crystal, space group, case, functional, remark, result, measured
defect chalcopyrite HgAl2Se4, I-4, -, PET-OMAD-S (machine-learned potential), -, "elastic tensor component C44 27.94 GPa; max. Γ phonon freq. (computed cell) 369.9 cm^-1; Hill-averaged Poisson ratio 0.268; speed of sound (longitudinal, polycrystalline) 3.393 km s⁻¹; transverse acoustic velocity vT in polycrystalline form 1.911 km s⁻¹; Debye temperature derived from elastic moduli 215.7 K", -
HfIr3, Pm-3m, -, revTPSS, -, theoretical Eg 0.0 eV, -
Ga5NAs4, No. 44, -, LDA, -, mean density of states in a window of roughly ±0.2 eV centred on EF 0.020 states/eV per atom, -
RhNiIn2, No. 225, -, PBEsol, -, "mean density of states in a window of roughly ±0.2 eV centred on EF 0.637 states/eV per atom; ⟨vF⟩ 5.339 10⁵ m/s; polarization-averaged intraband plasma energy 6.132 eV; product of resistivity and electron mean free path, averaged over directions 8.408 10⁻¹⁶ Ω m²", -
MgZn3S4, P3m1, -, r²SCAN, without LO-TO splitting, highest Γ-point phonon frequency 392 cm^-1, -
TlGeSbCl6, P312, on the lattice of TlGeSbBr6, HSE06, -, theoretical Eg 3.4 eV, -
NiAs-type CoSb, -, -, LDA, -, ΔHf -0.3 eV per atom, "formation enthalpy = -39.19 kJ/mol, or -0.2031 eV/atom (powder, 298 K, high-temperature direct synthesis calorimetry)"
PbZnTe2, No. 115, -, HSE06, -, theoretical Eg 0.7 eV, -
SnSe2, P-4m2, -, SCAN+rVV10, -, V/N 30 Å^3/atom, SnSe2 (P-3m1): volume = 25.73 Å³/atom (diffraction)
pyrite-type SiN2, -, uniaxial strain ∥ [110]: +1%, r²SCAN, -, V/N 7 Å^3/atom, -
CSi7, No. 160, -, HSE06, -, theoretical Eg 0.0 eV, -
Na3TiF7, No. 160, -, PBEsol, -, "elastic tensor component C44 25.77 GPa; max. Γ phonon freq. (computed cell) 544.7 cm^-1; Hill-averaged Poisson ratio 0.381; speed of sound (longitudinal, polycrystalline) 4.269 km s⁻¹; transverse acoustic velocity vT in polycrystalline form 1.875 km s⁻¹; Debye temperature derived from elastic moduli 268.3 K", -
NaCaLaF6, No. 143, -, WC, -, V/N 13 Å^3/atom, -
In2N, R-3m, on the lattice of Sc2N, r2SCAN+rVV10, -, mean density of states in a window of roughly ±0.2 eV centred on EF 0.254 states/eV per atom, -
TaNiSb, No. 194, -, PBEsol, -, lowest Γ-point phonon frequency excluding acoustic modes (imaginary reported as negative) 40.53 cm^-1, -
Y3HfN4, No. 65, -, PET-OMat-S (machine-learned potential), -, ΔHf -1.8 eV per atom, -
BeHgS2, No. 26, -, HSE06, -, theoretical Eg (direct) 2.154 eV, -
Cd4SSe2Te, R3m, +1% biaxial strain in the (10-10) plane, HSE06, -, V/N 30 Å^3/atom, -
LaPt2Si2, No. 139, -, PBEsol+SOC, -, mean density of states in a window of roughly ±0.2 eV centred on EF 0.588 states/eV per atom, -
Cd2OTe, No. 122, (001) in-plane biaxial strain of -1.5%, r²SCAN, doubtful: the gap is so narrow that the bands may be crossed or inverted, theoretical Eg (direct) 0.228 eV, -
wurtsalt ZnZrN2, -, at a pressure of 5 GPa, PET-MAD-S 1.6+D3(BJ) (machine-learned potential), -, V/N 12 Å^3/atom, -
NbTa2Mo3, Amm2, -, PBEsol, -, ΔHf -0.1 eV per atom, -
A15 V3Pt, -, uniaxial strain ∥ [110]: +1.5%, CHGNet 0.3.0 (machine-learned potential), without LO-TO splitting, highest Γ-point phonon frequency 183 cm^-1, -
CrN, P-6m2, on the lattice of MoN, r²SCAN, -, net magnetization 0.8 Bohr magnetons per atom, -
InAl4P4As, No. 160, "ε = +2% along [1-100], all other strain components zero", DD-RSH-CAM+SOC, -, theoretical Eg 2.0 eV, -
GaAl6Sb7, No. 160, -, PET-OMat-S (machine-learned potential), -, ΔHf -0.1 eV per atom, -
NiCu3Ag2, No. 164, uniaxial strain ∥ [0001]: +2%, EAM (force field), without LO-TO splitting, highest Γ-point phonon frequency 249 cm^-1, -
InAl3O6, No. 148, -, AM05, -, ΔHf -2.5 eV per atom, -
Cd2AlBiO6, No. 146, -, r²SCAN, without LO-TO splitting, highest Γ-point phonon frequency 668 cm^-1, -
MgPbSe2, No. 164, -, PET-OMAD-S (machine-learned potential), -, "elastic tensor component C44 35.07 GPa; Hill-averaged Poisson ratio 0.277; speed of sound (longitudinal, polycrystalline) 3.740 km s⁻¹; transverse acoustic velocity vT in polycrystalline form 2.077 km s⁻¹; Debye temperature derived from elastic moduli 237.3 K", -
CdGa2SiO6, No. 164, -, r2SCAN+D3(BJ), -, V/N 11 Å^3/atom, -
GaAl2P3, No. 119, -, PBEsol, -, V/N 20 Å^3/atom, -